{"formula": "(10-10) Br3FrRb2 surface", "sg": "P-3m1, trigonal", "case": "8.6 Å thick film", "xc": "r2SCAN meta-GGA", "E_surf [J m⁻²]": 0.30}
{"formula": "PdAs2O6 (palladium metaarsenate)", "sg": "P-31m, trigonal", "xc": "MACE-MPA-0 (machine-learned potential)", "volume [Å^3/atom]": 11.1}
{"formula": "Cl6InSb", "sg": "P312, trigonal", "case": "neutral helium interstitial (He(i)), calculated in a cell of 24 atoms", "xc": "HISS", "calculated largest energy gap near the Fermi level [eV]": 4.155, "calculated energy separation between the highest filled and lowest empty states [eV]": 4.155}
{"formula": "Ca7MgC16", "sg": "Fmmm", "xc": "DFT (PBEsol)", "heat of formation [eV atom⁻¹]": 0.17}
{"formula": "1T-hafnium ditelluride", "case": "substitutional germanium on the tellurium site (Ge(Te)), 1 of 18 replaced", "xc": "r²SCAN+D3(BJ)", "remark": "doubtful", "electronic density of states near the Fermi level (within about 0.4 eV) [states/eV per atom]": 0.255}
{"formula": "Mo3S6Te2W", "sg": "Pm, monoclinic", "xc": "r²SCAN+rVV10", "calculated largest energy gap near the Fermi level [eV]": 0.882, "calculated energy separation between the highest filled and lowest empty states [eV]": 0.882}
{"formula": "Al2FeMn", "sg": "I-4m2, tetragonal", "case": "neutral iron on the manganese site (Fe(Mn)), calculated in a cell of 36 atoms", "xc": "DFT (PBEsol)", "electronic density of states near the Fermi level (within about 0.4 eV) [states/eV per atom]": 0.738, "near-E_F spin polarization [%]": -37.28, "net spin magnetic moment per cell [μB]": 40.27, "largest atomic spin magnetic moment [μB]": 2.544}
{"formula": "(100) AuCu2S4Si surface", "sg": "I-42m, tetragonal", "case": "10.7 Å thick film", "xc": "DFT (PBEsol)", "work function Φ [eV]": 6.06}
{"formula": "(110) NbZn5Zr4 surface", "sg": "P4/mmm, tetragonal", "case": "9.5 Å thick film", "xc": "r2SCAN meta-GGA", "electronic density of states near the Fermi level (within about 0.2 eV) [states/eV per atom]": 0.758}
{"formula": "La5Ir2Zn5", "sg": "C2/m", "case": "(100) surface, 5.7 Å film", "xc": "MS-PBEl", "electronic density of states near the Fermi level (within about 0.2 eV) [states/eV per atom]": 0.714}
{"formula": "Tl3BO3 (thallium(I) orthoborate)", "sg": "P63/m, hexagonal", "case": "neutral boron monovacancy (V(B)), calculated in a cell of 28 atoms", "xc": "HSE06 hybrid DFT", "calculated largest energy gap near the Fermi level [eV]": 1.450, "calculated energy separation between the highest filled and lowest empty states [eV]": 0.000}
{"formula": "Ba3MoO6", "sg": "C2/m, monoclinic", "xc": "BEEF-vdW", "calculated band gap [eV]": 2.13}
{"formula": "KLuO2", "sg": "R-3m", "case": "(11-20) surface, 8.4 Å film", "xc": "GAM", "ionization potential (IP) [eV]": 3.57}
{"formula": "BaRhAg2In4", "sg": "R-3m", "case": "(11-20) surface, 6.9 Å film", "xc": "r2SCAN meta-GGA", "electronic density of states near the Fermi level (within about 0.2 eV) [states/eV per atom]": 0.507}
{"formula": "epsilon-silver vanadium oxide", "sg": "C2/m, monoclinic", "case": "substitutional sulfur on the oxygen site (S(O)) (site 2 of 6), 9.09% S-doped", "xc": "HSE06 hybrid DFT", "calculated largest energy gap near the Fermi level [eV]": 1.839, "calculated energy separation between the highest filled and lowest empty states [eV]": 1.839, "lab value": "Ag2V4O11 (C2/m): band gap 2.1 eV (nanostructure, UV-vis absorption)"}
{"formula": "Al3Ga4InLa2", "sg": "P-4m2, tetragonal", "case": "substitutional silicon on the gallium site (Si(Ga)) (site 1 of 3), 1 of 12 replaced", "xc": "r2SCAN meta-GGA", "unit-cell edge length a [Å]": 4.538, "lattice constant c [Å]": 10.40, "average distance from the impurity site to the 4 nearest atoms [Å]": 2.559, "per-atom volume change ΔV/V_0 [%]": -0.078}